orthorhombic mercury zinc sulfide Hg$_2$ZnS$_3$ (Cmc2$_1$, no. 36), point defect $\mathrm{Hg_{Zn}}$, at the allowed chemical potentials that minimize its formation energy | r²SCAN with HSE06 band edges (remark: further charges may be stable) | E$_{form}$ (E$_F$ at midgap): 0.22 eV
rhombohedral calcium scandium titanium oxide CaSc$_2$TiO$_6$ (R3, no. 146), point defect $\mathrm{V_{O}}$, 9b position, fractional coordinates 0.08, 0.71, 0.28 | DD-RSH-CAM (remark: further charges may be stable) | charge-state transition level (2+/+) referenced to the VBM: 4.31 eV | charge-state transition level (2+/+) under the CBM: 2.34 eV | charge-state transition level (+/0) referenced to the VBM: 4.97 eV | donor ionization energy (+/0): 1.67 eV
Sc4GeTe4 (C2/m), (31-2) surface, ending in Sc over Sc2GeTe4 | r²SCAN+rVV10 | surface energy: 0.6 J m⁻²
orthorhombic distrontium cuprate (Sr$_2$CuO$_3$) (Immm, no. 71) | DFT (r2SCAN) | V/N: 14 A^3/atom [experimental value: volume 14.54 Å³/atom (diffraction)]
monoclinic magnesium cadmium telluride MgCd$_2$Te$_3$ (Cc, no. 9), point defect $\mathrm{Cd_{Mg}}$, at the allowed chemical potentials that minimize its formation energy | r²SCAN+rVV10 with HSE06 band edges | formation energy E$_f$ of the defect with charge +2 for a Fermi level at the top of the valence band: 0.85 eV | formation energy E$_f$ of the defect with charge 0 for a Fermi level at the top of the valence band: -0.02 eV
stannite CuZn$_2$GaSe$_4$ (I-42m, no. 121), (110) facet, Zn$_2$Se$_2$ termination above CuGaSe$_2$, from the bulk band edges | hybrid DFT (HSE06) | conduction band minimum below the vacuum level: 4.1 eV
orthorhombic barium gallium antimonide Ba$_3$GaSb$_3$ (Pnma, no. 62), (110) facet, Ba termination above Sb, Ba (out of BaSb), Sb (out of BaSb), Ga, Ba, Sb, Ba, Sb, Ba, Sb and Ga, from the bulk band edges | hybrid DFT (HSE06) | conduction band minimum below the vacuum level: 2.5 eV
Nb21S8 (I4/m), neutral S vacancy, site 8h at 0.06 0.14 0, S-rich | DFT (r2SCAN) | unrelaxed formation energy E$_f$: 3.89 eV | net moment change: 0.0 Bohr magnetons